Computed values

tausonite (SrTiO$_3$), uniaxial strain ∥ [111]: -3%; DFT-PBEsol; electron effective mass: 0.52 mₑ; vs measured: SrTiO3 (Pm-3m): electron mass = 1.5 mₑ (a cyclotron mass, at a low temperature, by quantum oscillations, on electron-doped single crystals)
Hf3ZrO8 in P-4m2; AM05; electron effective mass: 0.91 mₑ
15R-SiC; BLYP+D3(BJ); electron effective mass: 0.37 mₑ; vs measured: electron mass = 1 m_e (15R)
HfP$_2$S$_6$ in Fdd2; DFT-r2SCAN (remark: doubtful); electron effective mass: 1.89 mₑ
ordered W$_{0.25}$Mo$_{0.75}$S$_{1.5}$Se$_{0.5}$ in P$\bar{6}$m2, uniaxial strain ∥ [11$\bar{2}$0]: +1.5%; GFN1-xTB (tight binding); electron effective mass: 0.80 mₑ
ordered Ba$_{0.5}$Sr$_{0.5}$ZrO$_3$ in R3m; DFT-PBEsol; electron effective mass: 0.52 mₑ
HfSn3O8 in C222; mBJ; electron effective mass: 0.42 mₑ
ordered Cs$_{0.5}$Rb$_{0.5}$PbCl$_3$ in P4/mmm; DFT-PBE; electron effective mass: 0.28 mₑ
La$_4$CuGaO$_8$ in C2/m; DFT-PBEsol (remark: doubtful); electron effective mass: 1.26 mₑ
ordered GeS$_{0.125}$Se$_{0.375}$Te$_{0.5}$ in Pm, uniaxial strain ∥ [010]: +2.4%; rev-vdW-DF2; electron effective mass: 0.33 mₑ
Rb2CsScF6 in I4/m, +1.2% biaxial strain in the (110) plane; DFT-r2SCAN; electron effective mass: 0.52 mₑ
NaLaPb$_2$O$_6$ in I$\bar{4}$2m; DFT-r2SCAN; electron effective mass: 0.20 mₑ
Y$_4$Ti$_3$SnO$_{14}$ in R$\bar{3}$m, [1$\bar{1}$00], [11$\bar{2}$0] shear strain component = +4.5%; DFT-PBEsol; electron effective mass: 1.46 mₑ
zabuyelite (Li$_2$CO$_3$), -2.25% biaxial strain parallel to (100), zero out-of-plane strain; PBE+D4; electron effective mass: 2.05 mₑ
SrCa$_2$F$_6$ in I4/mmm; DFT (LDA); electron effective mass: 0.57 mₑ
ordered ZnS$_{0.75}$Se$_{0.25}$ in Pm, uniaxial strain ∥ [001]: +1.5%; DFT-r2SCAN; electron effective mass: 0.18 mₑ
ordered CdS$_{0.4}$Se$_{0.4}$Te$_{0.2}$ in I$\bar{4}$m2, uniaxial strain ∥ [001]: -3%; DFT-PBEsol; electron effective mass: 0.06 mₑ
SrCaTiZrO6 in F-43m; TPSS; electron effective mass: 0.61 mₑ
rutile-type CaBr$_2$; DFT-r2SCAN; electron effective mass: 0.80 mₑ
Ca$_2$ZnO$_3$ in P$\bar{6}$m2; DFT-PBEsol; electron effective mass: 0.34 mₑ
ordered In$_{0.25}$Ga$_{0.75}$Se$_{0.75}$S$_{0.25}$ in P3m1; PBE+D3; electron effective mass: 0.12 mₑ
ordered CdSe$_{0.2}$Te$_{0.8}$ in I$\bar{4}$, uniaxial strain ∥ [110]: +1.5%; DFT-PBEsol; electron effective mass: 0.05 mₑ
ordered Ba$_{1.5}$Sr$_{0.5}$TiO$_4$ in Amm2; DFT-PBEsol (remark: doubtful); electron effective mass: 0.62 mₑ
Li$_3$PS$_2$Se$_2$ in Fmm2; DFT-PBE; electron effective mass: 0.65 mₑ
BrF$_3$ in Cmc2$_1$, uniaxial strain ∥ [001]: +2%; rev-vdW-DF2; electron effective mass: 1.47 mₑ
LiAsF$_6$ in R$\bar{3}$; DFT-PBEsol; electron effective mass: 1.22 mₑ
Ta$_2$O$_5$ in Pmm2, -3% biaxial strain parallel to (001), zero out-of-plane strain; DFT-PBE; electron effective mass: 0.58 mₑ
ordered Mg$_{0.2}$Zn$_{0.8}$S in R3m, -1.5% (0001) biaxial strain; DFT-PBE; electron effective mass: 0.19 mₑ
HfRu2TiO8 in P4mm; WC; electron effective mass: 1.93 mₑ
Ta$_3$VO$_{10}$ in Amm2, [001], [100] shear strain component = +1.5%; DFT-PBE (remark: doubtful); electron effective mass: 1.78 mₑ
ScAl$_4$BN$_6$ in P3m1; DFT-PBEsol; electron effective mass: 0.76 mₑ
Li2PbMgAsPO8 in P3; mBJ; electron effective mass: 0.84 mₑ